DFT results

Compound; Symmetry; Case; Method; Calculated band gap [eV]; experiment
PdCuSi2; P4/mmm; -; HSE06; 0.00; -
NbTiSi4; C2/m; -; LDA; 0.00; -
Hf2ZrGa3; Cmmm, orthorhombic; (001) in-plane biaxial strain of +1.5%; PBEsol; 0.00; -
MnAlF5; Immm; +2.4% biaxial strain in the (100) plane, other dimensions held; mTASK; 6.74; -
Si6CGe5; C2; -; HSE06; 0.69; -
Sn3GeSe4; Cm, monoclinic; external pressure of 1.5 GPa; LC-ωPBE; 4.29; -
Mg3HgTe4; P-43m, cubic; -; DD-RSH-CAM; 2.32; -
CaLaRu2Sn2; P4mm, tetragonal; +4.5% biaxial strain in (001), no Poisson relaxation; HSE12s; 0.00; -
scheelite-type LuVO4; -; external pressure of 20 GPa; HSE12s; 4.83; LuVO4 (I41/amd) at ambient pressure: band gap 3.79 eV (normal-incidence reflectance maximum)
ZrRhSb; F-43m; +1% biaxial strain in the (110) plane; DD-RSH-CAM; 1.23; -
ScNiC2; P4/nmm, tetragonal; -; HSE06; 0.00; -
Ta4Nb2C5N; Cm, monoclinic; -; HSE06; 0.00; -
BaMgZnGa2; I-4m2, tetragonal; ε_[110] = -1%, uniaxial; HSE06; 0.00; -
YNbO4; P2/c, monoclinic; -; HSE06; 4.97; YNbO4 (C2/c): band gap 4.1 eV
HfAu4Al; Cmmm, orthorhombic; -; HSE03; 0.00; -
Ga2Al2BP5; R3m, rhombohedral; -; PBEsol; 0.81; -
NiGe; P2_13, cubic; fixed NiSi cell; HSE06; 0.00; -
CaMgTe2; R-3m; -1.2% biaxial strain in the (0001) plane; HSE06; 2.35; -
SrTiO3; P2_1/m, monoclinic; -; mTASK; 5.22; SrTiO3 (Pm-3m): band gap 3.2 eV (298 K)
FeB; Pnma, orthorhombic; fixed VB cell; HSE06; 0.00; unstrained FeB (Pnma): band gap 0 eV (a metal, no gap)
Sr6Te4SSe; C2/m, monoclinic; -; HSE06; 2.49; -
Pt3Cu5; R-3m, rhombohedral; -; HISS; 0.00; -
K2GeBr4; C2/m; -1% biaxial strain in the (001) plane; HSE06; 3.17; -
Al2BP3; Imm2; +0.75% biaxial strain in the (001) plane; PBEsol; 0.71; -
Mg3Zn4O7; R3m, rhombohedral; -; optB88-vdW; 1.38; -
Y3Zn; P4/mmm, tetragonal; -; LDA; 0.00; -
Mg6SiSn; Amm2; -; r²SCAN; 0.00; -
MgCd3Te4; P-43m; -; HSE06; 1.93; -
Na2O; P4_2/mnm, tetragonal; -; HSE06; 2.33; -
NaGaPH; P3m1, trigonal; -; PBEsol+D3(BJ)+SOC; 1.77; -
NaLi2SbBr6; R-3, rhombohedral; fixed NaLi2AsBr6 cell; PBEsol+D3(BJ); 2.98; -
MgZnO2; P4/nmm, tetragonal; (4,4) superlattice; PBEsol; 1.62; Mg0.5Zn0.5O (alloy): band gap 4.5 eV (film)